## Pt2GaSi in #123
DFT (PBEsol) results
(ρλ)_ab: 9.438 10⁻¹⁶ Ω m²
ρλ along the c-axis: 11.56 10⁻¹⁶ Ω m²

## AuInSb2 in #25
DFT (PBEsol) results
remark: doubtful
lattice constant b: 3.823 Å
c: 7.741 Å

## LiGeP in #160
PET-OMat-S (machine-learned potential) results
volume per atom: 18.8 Å³/atom

## AlVW in #156
DFT (PBEsol) results
electrical resistivity at 300 K: 15.4 μΩ cm

## PbMgCd2TeSSe2 in #1
EV93 results
average electronic part of the relative permittivity: 6.421
isotropically averaged refractive index n(λ → ∞): 2.534

## Ba2LaRuO6 in #2, +0.5% biaxial strain in the (100) plane
MACE-MPA-0+D3(BJ) (machine-learned potential) results
remark: not the ground state
volume per atom: 15.9 Å³/atom
measured: unstrained Ba2LaRuO6 (P-1): volume = 15.59 Å³/atom (diffraction)

## La5LiS8 in #82
r2SCAN meta-GGA results
heat of formation: -2.42 eV per atom

## PdPtAgGa in I4/mmm
vdW-DF-cx results
calculated E_gap: 0.00 eV

## chalcopyrite copper aluminum selenide
DFT-LDA results
lowest zone-centre optic mode frequency (negative when imaginary): 67.72 cm^-1

## Ca2MgNBi in #123
PET-OMat-S (machine-learned potential) results
remark: without LO-TO splitting
highest Γ-point phonon frequency: 398 cm^-1

## Cs2RbAlF6 in #225
SevenNet-0 (machine-learned potential) results
heat of formation: -3.15 eV per atom

## Rb4SSe in P4/mmm, -1% biaxial strain in the (001) plane
vdW-DF-cx results
remark: without LO-TO splitting
highest Γ-point phonon frequency: 169 cm^-1

## LiTaIrAl in #216, +4.5% biaxial strain in the (001) plane
DFT (PBEsol) results
strain energy per atom: 46.47 meV per atom
mean in-plane stress σ∥ (positive = tensile): 11.38 GPa

## RbLiO in #216
DFT (PBEsol) results
volume per atom: 18.4 Å³/atom
measured: RbLiO (Pnma): volume = 17.11 Å³/atom (diffraction)

## CsVP2 in #227
DFT (PBEsol) results
volume per atom: 31.9 Å³/atom

## ordered Ta0.5Nb1.5BC in #8
HSE06 hybrid DFT results
DOS near EF (about ±0.4 eV): 0.297 states/eV per atom
frequency of the highest optical mode at Γ in the computed cell: 667.0 cm^-1

## ZrAuIn in #216, -1.5% biaxial strain in the (111) plane
r2SCAN meta-GGA results
strain energy per atom: 7.351 meV per atom
mean in-plane stress σ∥ (positive = tensile): -3.546 GPa

## TaPt6Al in #123
MACE-MPA-0 (machine-learned potential) results
K0: 256 GPa

## alpha-VIr in #65
r2SCAN meta-GGA results
electrical resistivity at 300 K: 18.0 μΩ cm

## SrTaP2O8 in #12
DFT (PBEsol) results
DOS near EF (about ±0.4 eV): 0.421 states/eV per atom
modulus of rigidity (Hill average): 35.63 GPa
isotropic Young's modulus in the Voigt–Reuss–Hill (VRH) scheme: 91.12 GPa
Voigt-Reuss-Hill Poisson ratio ν_VRH: 0.279
polycrystalline longitudinal sound velocity: 4.973 km/s
S-wave velocity of the polycrystalline material: 2.755 km/s

## Nb5Mo3C4 in Cm
HSE03 results
calculated E_gap: 0.00 eV

## ordered BaSe0.25Te0.75 in #65
GW (G0W0 from r²SCAN) results
calculated E_gap: 2.68 eV

## L12 MnPt3 in #221, +0.8% biaxial strain in the (110) plane
PBEsol+DMFT results
maximum long-time d-shell magnetic moment in the paramagnetic phase: 3.978 μ_B
largest instantaneous d-shell moment m_inst: 4.082 μ_B

## CsYBiH in #156
r²SCAN+D3(BJ)-ATM results
remark: doubtful
directional harmonic mean hole mass ⟨1/mh*⟩⁻¹: 1.169 m_0

## zinc diphosphide in #98
DFT (PBEsol) results
average electron effective mass: 0.26 m_0

## YTi2N3 in #139, at 4.5 GPa
DFT (PBEsol) results
DOS near EF (about ±0.2 eV): 0.389 states/eV per atom

## ZnCd2S2Se in Imm2
r2SCAN meta-GGA results
remark: without LO-TO splitting
highest Γ-point phonon frequency: 297 cm^-1

## ordered Ge0.5Si2.5N4 in #216, -0.8% uniaxial strain along [111]
r2SCAN meta-GGA results
remark: without LO-TO splitting
highest Γ-point phonon frequency: 998 cm^-1

## Ir5Pt3 in P4/mmm
HSE06 hybrid DFT results
lowest zone-centre optic mode frequency (negative when imaginary): 49.32 cm^-1

## BaIrGe2 in #166
DFT (PBEsol) results
D_calc: 8.815 g cm⁻³
mean nearest-neighbor separation: 2.718 Å
lattice parameter along the a axis: 4.197 Å
c: 17.59 Å
average Ba-site bond length (6 nearest neighbors): 3.254 Å

## Y6WO12 in #148
r2SCAN meta-GGA results
frequency of the highest optical mode at Γ in the computed cell: 796.7 cm^-1

## B19 TiAu in #51, -2% biaxial strain in the (100) plane
HSE06 hybrid DFT results
DOS near EF (about ±0.2 eV): 0.503 states/eV per atom
electron spin polarization in an energy window around EF: -14.41 %
maximum site-projected spin moment: 1.099 μ_B
strain energy per atom: 13.33 meV per atom
mean in-plane stress σ∥ (positive = tensile): -6.656 GPa
measured: TiAu (Pmma): ordered moment = 0.15 μB (for Ti, at 2 K, by neutron diffraction, on a polycrystal)